Simulation summary

Task: estimate the MACE-MPA-0+D3(BJ) (machine-learned potential) result for Be2SeTe (I-42d).
Answer: mean atomic volume 19.5 Å^3/atom

Task: estimate the SevenNet-l3i5 (machine-learned potential) result for HfPdCuIn (F-43m).
Answer: mean atomic volume 17.2 Å^3/atom

Task: estimate the HSE06+D3 result for ordered MgBr0.5I1.5 (Pm) (under uniaxial strain of -1.5% in the [010] direction).
Answer: mean atomic volume 33.2 Å^3/atom

Q: What does PET-MAD-S 1.6 (machine-learned potential) give for Ge3C (P-6m2)?
A: The mean atomic volume is 17.5 Å^3/atom.

Task: estimate the PET-OMAD-S (machine-learned potential) result for B-Ta2O5 (C2/c) (3 GPa).
Answer: mean atomic volume 11.7 Å^3/atom
In the lab, Ta2O5 (Pmmm) at ambient pressure shows a volume of 12.73 Å³/atom (diffraction).

Q: What does DFT-LDA give for GeTa3C3Sn (Amm2)?
A: The mean atomic volume is 16.1 Å^3/atom.

Task: estimate the GGA-PBEsol result for NiPtAl2 (P4/mmm).
Answer: mean atomic volume 13.1 Å^3/atom

Task: estimate the r²SCAN result for InSiP (R3m).
Answer: mean atomic volume 23.7 Å^3/atom

Q: What does r²SCAN give for InSc3Ag2 (P4/mmm)?
A: The mean atomic volume is 20.8 Å^3/atom.

Q: What does PET-OMAD-S (machine-learned potential) give for ZrSnO4 (Cmmm) (8 GPa)?
A: The mean atomic volume is 12.0 Å^3/atom.

Task: estimate the DFT-LDA result for SrLaGa4 (I-4m2).
Answer: mean atomic volume 23.0 Å^3/atom

Q: What does HISS give for ZrGe5Ta2C2 (I4/mmm)?
A: The mean atomic volume is 15.6 Å^3/atom.

Q: What does r2SCAN+D3(BJ) give for BeZn4STe4 (I-4)?
A: The mean atomic volume is 24.9 Å^3/atom.

Q: What does optB88-vdW give for La2Rh4NiPtB2 (I4/mmm)?
A: The mean atomic volume is 15.6 Å^3/atom.

Task: estimate the BEEF-vdW result for ordered Mg0.2Cd0.8Te0.6S0.4 (Cm).
Answer: mean atomic volume 32.1 Å^3/atom

Q: What does MACE-MPA-0 (machine-learned potential) give for CuPSe (Pmn21)?
A: The mean atomic volume is 18.0 Å^3/atom.

Task: estimate the MACE-MPA-0+D3(BJ) (machine-learned potential) result for Cd2Mg5Se7 (R3m).
Answer: mean atomic volume 26.9 Å^3/atom

Task: estimate the GGA-PBEsol result for AuSn2Sb (R-3m) ((0001) plane strained biaxially by +1%).
Answer: mean atomic volume 25.2 Å^3/atom

Task: estimate the r²SCAN result for chalcopyrite CdGeP2 (under uniaxial strain of -1% in the [001] direction).
Answer: mean atomic volume 22.4 Å^3/atom
Experimentally, unstrained CdGeP2 (I-42d) has a volume of 22.15 Å³/atom (diffraction).

Task: estimate the HSE03 result for HfPt2Ge3 (Pm).
Answer: mean atomic volume 19.1 Å^3/atom

Q: What does GGA-PBEsol give for YZrF6 (Fm-3m)?
A: The mean atomic volume is 19.4 Å^3/atom.

Task: estimate the PET-MAD-S 1.6+D3(BJ) (machine-learned potential) result for RbCa2Cl5 (Immm) (4.5 GPa).
Answer: mean atomic volume 23.7 Å^3/atom

Task: estimate the GGA-PBEsol result for RbC2O2 (C2/m).
Answer: mean atomic volume 16.7 Å^3/atom

Task: estimate the r2SCAN+D3(BJ) result for As2OSe2 (C2/m).
Answer: mean atomic volume 20.9 Å^3/atom